Calculated properties

| formula | space group | measured | functional | remark | result |
|---|---|---|---|---|---|
| ZrCrN2 | P-6m2 | - | SevenNet-0 (machine-learned potential) | not the ground state | elastic stiffness coefficient c44 59.48 GPa; Voigt-Reuss-Hill Poisson ratio ν_VRH 0.401 |
| face-centered cubic Ir | - | C44 256 GPa (single crystal, 300 K), Poisson's ratio 0.26, longitudinal speed of sound 5.32 km/s (polycrystal), transverse speed of sound 3050 m/s (fcc), Debye temperature 420 K (calorimetric, fit of specific heat) | GGA-PBEsol | - | elastic stiffness coefficient c44 280.9 GPa; Voigt-Reuss-Hill Poisson ratio ν_VRH 0.241; longitudinal wave speed cL in a polycrystal 5.591 km/s; speed of sound (shear waves, polycrystal) 3.264 km/s; θD from elastic constants 446.8 K |